## trigonal Hf₂S₃Se (space group P3m1)
r2SCAN+D3(BJ) results
a-axis lattice constant: 3.651 Å
c-axis lattice parameter: 11.90 Å

## CuAu-ordered CuInS₂
HSE results
a-axis lattice constant: 3.949 Å
c-axis lattice parameter: 5.523 Å
lab value: a = 3.932, c = 5.498 Å (single crystal, single-crystal X-ray diffraction)

## NaCl-type GaTe, substitutional gold impurity at the gallium site, substitution level 1/16
r²SCAN results
a-axis lattice constant: 5.850 Å
mean distance between the dopant and its 6 nearest neighbours: 2.925 Å
ΔV/V (per-atom volumes): -0.765 %

## orthorhombic Ni₅CuGe₂ (space group Pbam)
r²SCAN results
a-axis lattice constant: 5.003 Å
b: 9.994 Å
c-axis lattice parameter: 3.584 Å

## orthorhombic La₅Si₃O (space group Fmmm)
r²SCAN results
a-axis lattice constant: 11.50 Å
b: 11.50 Å
c-axis lattice parameter: 14.25 Å

## Mg8Pt2Bi3 (space group Cmmm)
GGA-PBEsol results
a-axis lattice constant: 8.949 Å
b: 14.91 Å
c-axis lattice parameter: 4.562 Å
crystallographic density Dx: 6.612 g/cm3
mean nearest-neighbour (NN) spacing: 2.776 Å
minimum nearest-neighbour distance: 2.671 Å

## orthorhombic MgCd₂HgSe₄ (space group Pmm2)
r²SCAN results
a-axis lattice constant: 4.323 Å
b: 8.612 Å
c-axis lattice parameter: 6.096 Å

## tetragonal SrNi₄SbAs₂ (space group P4/mmm)
r²SCAN results
a-axis lattice constant: 3.945 Å
c-axis lattice parameter: 9.081 Å

## infinite-layer SrCuO2 (space group P4/mmm), Al substituting for Cu, 12.5% Al
r²SCAN results
a-axis lattice constant: 3.918 Å
c-axis lattice parameter: 3.435 Å
mean distance between the dopant and its 4 nearest neighbours: 1.842 Å
ΔV/V (per-atom volumes): 0.236 %

## tetragonal YbNi₂B₂C (space group I4/mmm)
r²SCAN results
a-axis lattice constant: 3.496 Å
c-axis lattice parameter: 10.35 Å
lab value: a = 3.483, c = 10.633 Å (diffraction)

## HfTaS₃Se, free-standing 2D crystal
r²SCAN results
a-axis lattice constant: 3.527 Å
b: 6.145 Å
separation of the outermost nuclei along the surface normal: 3.105 Å

## monoclinic Ga₈P₇As (space group Cm)
r²SCAN results
a-axis lattice constant: 16.88 Å
b: 3.874 Å
c-axis lattice parameter: 12.85 Å

## hexagonal TiMoS₂Te₂ (space group P6̄m2), substitutional indium impurity at the molybdenum site, substitution level 1/4
r2SCAN+rVV10 results
a-axis lattice constant: 3.498 Å
c-axis lattice parameter: 13.07 Å
mean distance between the dopant and its 6 nearest neighbours: 2.642 Å
ΔV/V (per-atom volumes): 4.424 %

## rhombohedral Sr₃ScCrO₆ (space group R3̄c), substitutional phosphorus impurity at the oxygen site, substitution level 1/24
r²SCAN results
remark: not the ground state
a-axis lattice constant: 9.808 Å
c-axis lattice parameter: 11.02 Å
mean distance between the dopant and its 2 nearest neighbours: 2.386 Å
ΔV/V (per-atom volumes): 3.291 %

## rhombohedral Ba₃UFeSe₆ (space group R3̄c)
GGA-PBEsol results
remark: not the ground state
a-axis lattice constant: 12.34 Å
c-axis lattice parameter: 13.59 Å
lab value: a = 12.484, c = 13.926 Å (K4CdCl6 type)

## trigonal ZrPd₂O₆ (space group P3̄1m)
HSE results
a-axis lattice constant: 5.055 Å
c-axis lattice parameter: 4.528 Å
crystallographic density Dx: 6.630 g/cm3
mean nearest-neighbour (NN) spacing: 1.986 Å
minimum nearest-neighbour distance: 1.971 Å